zinc-blende Si0.5Ge0.5, +1% biaxial strain in (001), no Poisson relaxation / MACE-MPA-0 (machine-learned potential) (remark: without LO-TO splitting) / highest zone-center phonon frequency 305 cm⁻¹ [expt.: Si0.5Ge0.5 (diamond-type random alloy, Fd-3m): highest zone-centre phonon = 490 cm⁻¹ (film, 300 K, Raman scattering)]
RuRh2Co3 in P3m1, #156 / LDA / net magnetic moment 0.80 μB per atom
SnCdO2 in P4mm, #99 / HSE06+D3(BJ)-ATM / computed band gap 1.21 eV
TaVMo in P3m1, #156 / GGA-PBE / formation energy -0.06 eV per atom
ordered CdS0.25Se0.25Te0.5 in Pm, #6, -1.5% equibiaxial strain in (001) / PET-OMat-S (machine-learned potential) (remark: without LO-TO splitting) / highest zone-center phonon frequency 247 cm⁻¹
Y3InN4 in I4/mmm, #139 / GGA-PBEsol / lattice constant a 4.821 Å / lattice constant c 9.607 Å / density 6.508 g/cm³ / mean distance to the nearest neighbour 2.387 Å
ZnTiCS in R3m, #160 / r²SCAN / hole mass (harmonic mean over directions) 0.957 m_e
ordered MoS1.5Se0.5 in P3m1, #156, uniaxially strained by +3% along [1-100] / HSEsol / computed smallest direct gap 1.740 eV
PbCdSSe in P3m1, #156 / HSEsol / computed band gap 1.53 eV
Al6N5P in Cm, -2% biaxial strain in the (001) plane / r²SCAN (remark: doubtful) / hole mass (harmonic mean over directions) 0.381 m_e
Sb2SSeI2, isolated sheet / PBEsol+D3(BJ) / electron affinity 4.19 eV
LiScO2 in I41/amd / GGA-PBE / computed band gap 3.96 eV
ordered Sc0.5Ga0.5N in R-3m, #166, +0.5% equibiaxial strain in (0001) / GGA-PBE / energy relative to the unstrained cell 0.728 meV/atom / mean in-plane stress, positive in tension 2.358 GPa
MgHfSc2 in Pmm2, at 8 GPa / GGA-PBEsol / lattice constant a 3.016 Å / lattice constant b 4.860 Å / lattice constant c 5.496 Å / density 6.033 g/cm³ / mean distance to the nearest neighbour 3.004 Å / mean distance from the Sc site to its 12 nearest neighbours 3.056 Å
ordered Sn0.5Ge0.5 in I-4m2, #119, uniaxially strained by +2.4% along [110] / GGA-PBE / volume 24.1 Å³ per atom
Ag3In2Sn in P4/mmm, #123, uniaxially strained by +1.5% along [100] / LDA (remark: doubtful) / energy relative to the unstrained cell 0.593 meV/atom
Li8TiO6 in P63cm / rigid-ion Morse (force field) / volume 9.8 Å³ per atom
tetragonal PbTiO3 in P4mm, +1% biaxial strain in the (110) plane / PET-OMat-S (machine-learned potential) (remark: doubtful: it relaxed to a cell whose proportions differ from the given one's by over 8%) / energy relative to the unstrained cell 1.344 meV/atom / mean in-plane stress, positive in tension 1.500 GPa
spinel Y2CdSe4 in Fd-3m, #227 / MACE-MPA-0 (machine-learned potential) / lowest optical phonon at the zone centre (negative if imaginary) 50.23 cm⁻¹
ordered AuCl0.5Br0.5 in I41md, #109, -2.4% equibiaxial strain in (001) / PBE0@PBE / computed smallest direct gap 3.584 eV
ScAu2FeO4 in C2/m, +1% biaxial strain in the (001) plane, other dimensions held / vdW-DF-cx / net magnetic moment 0.00 μB per atom
w-BN, uniaxially strained by -1.5% along [0001] / LDA / static dielectric constant 6.6 [expt.: unstrained BN (hexagonal, P63/mmc): static permittivity = 4 (ceramic, at 1 MHz, hot-pressed)]
Ta3RuC2 in P63/mmc / MACE-MPA-0 (machine-learned potential) / elastic constant C44 121.0 GPa / Poisson's ratio (Hill average) 0.289 / longitudinal speed of sound in a polycrystal 5.423 km/s / transverse speed of sound in a polycrystal 2.955 km/s / elastic Debye temperature 417.7 K
ordered AlP0.5As0.5 in P3m1, #156, sheared by +2.4% between the [1-100] and [0001] axes / HSE06@PBE / computed smallest direct gap 2.698 eV